crystal; space group; system; method; remark; result; experiment
SnGeSSe3; Pm, #6; neutral Sn_Ge (next to 1 S and 5 Se), 24-atom cell, from the pure elements; PBEsol+D3; doubtful: it includes the strain energy of another functional's geometry; formation energy -0.67 eV; -
Sc3AlIn2N6; P31m, #157; neutral V_Sc, 36-atom cell, from the pure elements; RPBE; doubtful: it includes the strain energy of another functional's geometry; formation energy 9.38 eV; -
ScAlN2; P4/mmm, #123; -; r²SCAN; -; B0 232 GPa; -
Zn5Se4Te; I-4m2, #119; (1 0 0) surface plane, 4.1 Å film; GGA-PBEsol; -; valence band maximum below the vacuum level 5.36 eV; -
MoWSe4; P-3m1, #164; Sb_W, 1 in 6; PBE+D3(BJ); -; "lattice parameter along the a axis 3.324 Å; unit-cell parameter c 25.46 Å; mean dopant-site bond length (CN = 6) 2.729 Å; change in average atomic volume 2.422 %"; -
Al6Sb2PAs3; P31m, #157; -; GGA-PBEsol; -; "density 3.747 g cm⁻³; mean nearest-neighbor separation 2.457 Å; lattice parameter along the a axis 7.089 Å; unit-cell parameter c 6.732 Å; average distance from P to its 4 nearest neighbors 2.366 Å; average distance from Sb to its 4 nearest neighbors 2.636 Å"; -
TiO2(B); C2/m; (110) surface, 3.6 Å film; PET-OMat-S+D3(BJ) (machine-learned potential); -; E_surf 0.74 J/m^2; TiO2 (rutile, P42/mnm): mean surface energy = 2.2 J/m² (calorimetry)
Zn3SSeTe; P3m1, #156; -; GGA-PBEsol; -; "calculated widest band gap in the vicinity of the Fermi level 0.253 eV; calculated energy of the lowest unoccupied state relative to the highest occupied state 0.253 eV"; -
MnVC2; P-6m2; neutral V vacancy, 36-atom cell; r2SCAN+rVV10; -; N(E) within ~0.4 eV of EF 0.359 states/eV per atom; -
VNi2; -; film with its surfaces parallel to the (010) planes, about 7 Å thick; GGA-PBE; -; N(E) within ~0.2 eV of EF 1.341 states/eV per atom; -
1T-HfSe2; P-3m1; sheet, 2 layers; r2SCAN+rVV10; -; valence band maximum below the vacuum level 5.80 eV; -
orthorhombic germanium selenide; -; two-dimensional crystal, 3 layers; rev-vdW-DF2; -; energy of cleavage 0.50 J/m^2; -
GaAlAs2; R3m, #160; (11-20) surface plane, 10.0 Å film; HSE; -; calculated energy band gap 1.41 eV; -
Co4HfZrSi4; C2/m, #12; (0 1 0) surface plane, 7.4 Å film; GGA-PBEsol; -; N(E) within ~0.2 eV of EF 1.022 states/eV per atom; -
MoGeSi; I4mm, #107; (1 1 0) surface plane, 11.5 Å film; GGA-PBEsol; -; E_surf 2.20 J/m^2; -
Sn2Ge3Si7; Cm, #8; -; GGA-PBE; -; average volume per atom 23.5 A^3/atom; -
HfZrTiGeO8; Pmmm, #47; -; mBJ; -; electron band mass 0.56 mₑ; -
Ti2CN; I4_1/amd, #141; -; GGA-PBE; -; N(E) within ~0.4 eV of EF 0.311 states/eV per atom; -
Al2SbP; P-4m2; -; HSE; doubtful: it includes the strain energy of another functional's geometry; ΔH_mix relative to AlSb (F-43m) and AlP (F-43m) 75.03 meV atom⁻¹; -
Hg4TeSO8; P2, #3; -; rev-vdW-DF2; -; calculated energy band gap 1.01 eV; -
ZnS; I-4m2; neutral H interstitial, under -1% of biaxial strain in the (001) plane, 32-atom cell; GGA-PBEsol; -; displacement d_max of the most displaced host atom 0.585 Å; -
ZrCl4 (zirconium tetrachloride); P2/c, #13; -; DFT-LDA; -; average volume per atom 24.4 A^3/atom; volume = 27.82 Å³/atom (diffraction)
Cu2TlTe2; I4/mmm, #139; neutral Cu_Tl, 25-atom cell; BLYP; -; N(E) within ~0.4 eV of EF 0.365 states/eV per atom; -
Zn2SeS; P-4m2; -; rSCAN; -; average volume per atom 20.9 A^3/atom; -
In2GaSe2S; Cm; sheet, 1 layer; PBE+D3(BJ); -; formation energy from the elements -0.47 eV per atom; -
HfO2 (hafnium oxide); Pbca, #61; (0 0 1) surface plane, 15.1 Å film; MS2; doubtful: it includes the strain energy of another functional's geometry; E_surf 1.85 J/m^2; -
Mg2GeSiO6; Cc, #9; -; GGA-PBEsol; -; "lattice parameter along the a axis 10.30 Å; b lattice parameter 8.838 Å; unit-cell parameter c 5.405 Å; density 3.586 g cm⁻³; mean nearest-neighbor separation 1.747 Å; lattice angle β of the conventional cell 112.6 °"; -
Al8AsP7; P3m1, #156; -; GFN1-xTB (tight binding); -; B0 69 GPa; -
Y2ScInN4; I-4m2, #119; (1 0 0) surface plane, 7.2 Å film; GGA-PBE; -; "mean nearest-neighbor separation 2.302 Å; separation of the film's two opposite outermost atomic planes 4.767 Å; closest atom–atom distance 2.254 Å"; -
Mg7ZnS8; Cmmm, #65; neutral V_Mg (site 2 of 4), 32-atom cell; r²SCAN; doubtful: the moment doesn't fit the electron count, so bands are partly filled on this k-mesh; "total spin moment per cell 1.584 μB; highest spin moment of any atom 0.147 μB"; -
Ga2PSb; P3m1, #156; (11-20) surface plane, 6.1 Å film; r²SCAN; -; "mean nearest-neighbor separation 2.410 Å; separation of the film's two opposite outermost atomic planes 4.854 Å; closest atom–atom distance 2.305 Å"; -
YB6 (yttrium hexaboride); Pm-3m, #221; neutral N_i, 28-atom cell, Y-rich; revTPSS; doubtful: it includes the strain energy of another functional's geometry; formation energy 1.45 eV; -